When ScTaB4 (P6/mmm) (on the lattice of ScVB4) is calculated with r²SCAN (remark: doubtful), the intraband plasma frequency ωp (E ∥ c) is 3.815 eV. When Pt4S7Te (R3m) is calculated with r²SCAN, the electron band mass is 0.37 m₀. When Al2Ga3N4P (R3m) is calculated with r2SCAN+D3(BJ), the computed VBM–CBM gap is 0.0 eV. When Ba5Sb2OTe (P4/mmm) is calculated with HSE06, the wavenumber of the lowest-lying optical phonon at the Brillouin zone centre (negative if imaginary) is -38.79 cm⁻¹. When AlYO3 perovskite is calculated with MACE-MPA-0+D3(BJ) (machine-learned potential), the volume is 10 Å^3/atom. When AlYO3 (P63/mmc) is measured, the volume is 12.34 Å³/atom (diffraction). We ran GGA-PBEsol on NiIrW2 (Pmm2) (+3% [100] uniaxial strain, lateral dimensions fixed) (remark: without LO-TO splitting) and found that its top zone-centre optical mode is 219 cm⁻¹. When LiYO2 (P6_3/mmc) is calculated with GGA-PBEsol, the single-crystal elastic constant C44 is -1.14 GPa. When Zr2HfLu (Cmmm) (fixed ScHfZr2 cell) is calculated with r²SCAN, the DOS near EF (about ±0.2 eV) is 1.351 states/eV per atom, the average vF is 3.790 10⁵ m/s, the intraband plasma frequency ωp (isotropic average) is 5.198 eV and the orientationally averaged ρλ figure of merit is 7.986 10⁻¹⁶ Ω m². When Ni2Cu3Al3 (P-62m) is calculated with r²SCAN, the DOS near EF (about ±0.2 eV) is 0.299 states/eV per atom. We ran BEEF-vdW on In2Ga3P4Sb (R3m) and found that its formation energy from the elements is -0.2 eV atom⁻¹. We ran GGA-PBEsol on PdTiZr (P4/nmm) (biaxial ε∥ = -1.6%, (001) plane) and found that its volume is 17 Å^3/atom. When AlAsSiSe (P3m1) is calculated with SCAN+rVV10, the computed minimum direct band gap is 1.932 eV. We ran HSE06 on Mo3Ti (Fm-3m) and found that its formation energy from the elements is -0.1 eV atom⁻¹. When rhombohedral In2ZnS4 (biaxial ε∥ = +0.5%, (0001) plane) is calculated with rVV10 (remark: without LO-TO splitting), the top zone-centre optical mode is 339 cm⁻¹. When RuCaBa2Se6 (I4/m) is calculated with SevenNet-l3i5 (machine-learned potential), the volume is 28 Å^3/atom. We ran r2SCAN+D3(BJ)-ATM on La2SeSO6Cl2 (Pm) and found that its formation energy from the elements is -2.3 eV atom⁻¹. We ran PET-OMat-S (machine-learned potential) on BiSn6Au3Sb2 (C2/m) (under uniaxial strain of -1.5% in the [001] direction) and found that its strain energy is 1.129 meV/atom and its stress along the uniaxial loading direction (positive for tension) is -0.852 GPa. When MoY6O12 (R-3) (under uniaxial strain of +1.5% in the [11-20] direction) is calculated with PET-MAD-S 1.6 (machine-learned potential), the volume is 14 Å^3/atom. We ran MS1 on ordered ZrTiSi0.5Ge0.5 (Imma) (remark: doubtful: it includes the strain energy of another functional's geometry) and found that its E_mix (ref. ZrTiSi and ZrTiGe, both P4/nmm) is 0.419 meV/atom. When Ga3AlN3Sb (Cm) (+1.2% biaxial strain in the (001) plane) is calculated with r²SCAN (remark: without LO-TO splitting), the top zone-centre optical mode is 602 cm⁻¹. We ran PET-OMat-S (machine-learned potential) on Ti2PtAl3 (P3m1) and found that its wavenumber of the lowest-lying optical phonon at the Brillouin zone centre (negative if imaginary) is 38.32 cm⁻¹. When ordered In0.4Al0.6P (R3m) is calculated with r²SCAN, the formation energy from the elements is -0.6 eV atom⁻¹. We ran r²SCAN on HfSeH2 (R3m) (biaxial ε∥ = -0.75%, (0001) plane) and found that its strain energy is 1.286 meV/atom and its direction-averaged in-plane stress σip (positive for tension) is -2.337 GPa. When Ta3Te4 (P6_3/m) is calculated with PET-MAD-S 1.6 (machine-learned potential), the wavenumber of the lowest-lying optical phonon at the Brillouin zone centre (negative if imaginary) is 48.57 cm⁻¹. We ran rVV10 on AsS5F (P1) and found that its formation energy from the elements is -0.5 eV atom⁻¹. When Sn2AgCuSc2S6 (Cm) (under uniaxial strain of +2% in the [100] direction) is calculated with GW (G0W0 from r2SCAN), the computed minimum direct band gap is 2.433 eV. We ran r²SCAN on GaIn6NAs6 (R3m) and found that its DOS near EF (about ±0.4 eV) is 0.090 states/eV per atom. When TaTi2Sb (P4/mmm) is calculated with PET-OMAD-S (machine-learned potential), the G_Hill is 50.82 GPa, the Young's modulus (Voigt–Reuss–Hill average) is 134.8 GPa, the single-crystal elastic constant C11 is 173.4 GPa, the single-crystal elastic constant C12 is 120.8 GPa, the single-crystal elastic constant C13 is 84.64 GPa and the single-crystal elastic constant C33 is 237.8 GPa. We ran HISS on GaPt2Sc (I-4m2) and found that its computed VBM–CBM gap is 0.0 eV. We ran LDA on CaO3 (Aea2) and found that its electron band mass is 1.34 m₀. When BaSiN2 (I-42d) is calculated with GGA-PBEsol (remark: without LO-TO splitting), the top zone-centre optical mode is 966 cm⁻¹. When ordered ZnSiP0.5As1.5 (C2) (under biaxial strain of +3% in the (001) plane, other dimensions fixed) is calculated with HSE06, the computed minimum direct band gap is 1.847 eV.